crystal  space group  system  experiment  functional  result
ordered SnS0.5Se0.5  #25  uniaxially strained by -0.5% along [010]  -  PET-OMat-S (machine-learned potential)  lowest zone-centre optic mode frequency (negative when imaginary) -74.51 cm-1
SbFeO3  R3m  +0.75% uniaxial strain along [0001]  -  SevenNet-l3i5 (machine-learned potential)  volume 14 Å^3/atom
MnFeNiAl  #216  -  -  DFT (PBE)  largest single-site spin moment (m_max) 2.600 Bohr magnetons
cubic strontium titanium oxide  #221  -3.6% (110) biaxial strain  unstrained SrTiO3 (Pm-3m): volume = 11.91 Å³/atom (diffraction)  rigid-ion Morse (force field)  volume 11 Å^3/atom
alpha-titanium  #194  -  Debye temperature = 420 K (hcp, determined near 4 K)  r2SCAN meta-GGA  Debye characteristic temperature from elastic data 451.8 K
L21 MnCo2Ga  -  -  ordered moment = 3 μB (L21, for Mn)  DFT-LDA  electronic density of states near the Fermi level (within about 0.2 eV) 0.604 states/eV per atom; avg. Fermi velocity vF 1.963 10⁵ m/s; spin polarization near the Fermi level 62.33 %; largest single-site spin moment (m_max) 2.930 Bohr magnetons
ScCuOTe  #25  +3% (001) biaxial strain  -  SevenNet-l3i5 (machine-learned potential)  volume 20 Å^3/atom
SrNb2O6 (strontium metaniobate)  #123  +2.25% (001) biaxial strain  unstrained SrNb2O6 (P21/c): band gap = 4.18 eV (powder, UV-vis diffuse reflectance absorption edge)  HSE06@PBE  calculated bandgap energy 3.4 eV